Simulation summary

Calculations on SrAg5 (F-43m) with DFT (PBEsol) yield a density of states within about 0.4 eV of the Fermi level of 0.426 states/eV per atom.
Calculations on a neutral selenium vacancy (site 7 of 9) in Pt₅Se₉Te (P3m1) (45-atom supercell, elemental reference states) with MACE-MPA-0 (machine-learned potential) (remark: doubtful: it includes the strain energy of another functional's geometry) yield a formation energy of 1.44 eV.
With DFT (r2SCAN), we obtain for a neutral tantalum vacancy in SrTa₃O₆ (R3m) (50-atom supercell) a density of states within about 0.4 eV of the Fermi level of 0.330 states/eV per atom.
Calculations on sulfur substituting for oxygen in La₃BiO (R3̄m) (sublattice concentration 1/9) with DFT (LDA) yield a density of states within about 0.4 eV of the Fermi level of 1.000 states/eV per atom.
With DFT (r2SCAN), we obtain for a neutral Sn interstitial in NiAu4Cu3Sn4 (Pmmm) (24-atom cell) a density of states within about 0.4 eV of the Fermi level of 0.353 states/eV per atom.
With DFT (r2SCAN), we obtain for W₄C₃ (112̄0) (R3̄m) (film thickness 7.5 Å) a theoretical band gap of 0.00 eV.
Calculations on EuCdSn (P6₃mc) with HISS yield a spin polarisation near the Fermi level of 38.54 % and a largest spin moment on one atom of 6.998 μB.
Calculations on a neutral arsenic vacancy in Al₂BP₂As (P3m1) (54-atom supercell) with DFT (PBEsol) (remark: doubtful: the moment doesn't fit the electron count, so bands are partly filled on this k-mesh) yield a theoretical widest gap near the Fermi level of 0.628 eV and a theoretical gap between filled and empty levels of 0.000 eV.
Calculations on CoNi (001) (C2/m) (film thickness 7.5 Å) with DFT (PBEsol) yield a mean distance to the nearest neighbour of 2.395 Å, a distance between the film's outermost nuclei of 5.851 Å and a shortest distance between two atoms of 2.382 Å.
With rVV10, we obtain for TiSn₄Se₁₀ (P3̄m1) an elastic constant C33 of 34.31 GPa, an elastic constant C44 of 8.49 GPa and a Poisson's ratio (Hill average) of 0.288.
With DFT (PBEsol), we obtain for Na₂Li₂SnO₄ (P1̄) (remark: doubtful: it relaxed to a cell whose proportions differ from the given one's by over 8%) a volume of 11.9 Å³/atom.
With SevenNet-l3i5 (machine-learned potential), we obtain for AgZnPO4 (I-4) a shear modulus (Hill average) of 17.34 GPa, a Young's modulus (Hill average) of 48.09 GPa, an elastic constant C11 of 97.15 GPa, an elastic constant C12 of 55.19 GPa, an elastic constant C13 of 63.50 GPa and an elastic constant C33 of 80.86 GPa.
With PET-MAD-S 1.6 (machine-learned potential), we obtain for SrCaZr₂O₆ (Pmn2₁) an energy of mixing from SrZrO3 and CaZrO3 in the Pnma structure of 8.492 meV/atom.
With hybrid DFT (HSE06), we obtain for Mg₃Y₃Au₂Ga (P6̄2m) a density of states within about 0.4 eV of the Fermi level of 0.530 states/eV per atom.
Calculations on Au substituting for Pd (site 3 of 3) in Pt3Pd5 (R-3m) (1 in 20) with DFT (r2SCAN) yield a density of states within about 0.4 eV of the Fermi level of 1.532 states/eV per atom.
Calculations on platinum substituting for palladium in SrPdIn (Pnma) (sublattice concentration 1/8) with hybrid DFT (HSE06) (remark: doubtful: it includes the strain energy of another functional's geometry) yield a substitution energy of -0.30 eV.
Calculations on a neutral Y-on-W antisite in YWN3 (R3c) (40-atom cell, from the pure elements) with DFT (PBEsol) (remark: doubtful) yield a formation energy of 3.61 eV.
Calculations on indium monobismuthide (InBi) (P6₃mc) with WC yield a density of states within about 0.2 eV of the Fermi level of 0.056 states/eV per atom.
With r²SCAN+SOC, we obtain for a neutral Ir vacancy (site 2 of 2) in Ir (C2/m) (27-atom cell, from the pure elements) (remark: doubtful: it includes the strain energy of another functional's geometry) a formation energy of 1.42 eV.
With DFT (LDA), we obtain for Ga3Al2P3Sb2 (R3m) a density of states within about 0.4 eV of the Fermi level of 0.052 states/eV per atom.
Calculations on MnFeAl (100) (P4/nmm) (film thickness 4.2 Å) with PBEsol+SOC yield a magnetic moment of 1.61 μB/atom.
With hybrid DFT (HSE06), we obtain for YbAuIn (101̄0) (P6̄2m) (film thickness 20.2 Å) (remark: doubtful: it includes the strain energy of another functional's geometry) a surface energy of 0.88 J/m2.
Calculations on chromium substituting for gallium (site 1 of 2) in gallium monoselenide (GaSe) (P6̄m2) (sublattice concentration 1/16) with vdW-DF (remark: doubtful: the moment doesn't fit the electron count, so bands are partly filled on this k-mesh) yield a theoretical widest gap near the Fermi level of 0.248 eV and a theoretical gap between filled and empty levels of 0.000 eV. Experiment gives undoped GaSe (P-6m2) a band gap of 1.99 eV (band-edge photoluminescence peak).
With DFT (PBEsol), we obtain for a neutral Sn vacancy in Mg4Au2Sn (R-3m) (28-atom cell, from the pure elements) a formation energy of 0.36 eV.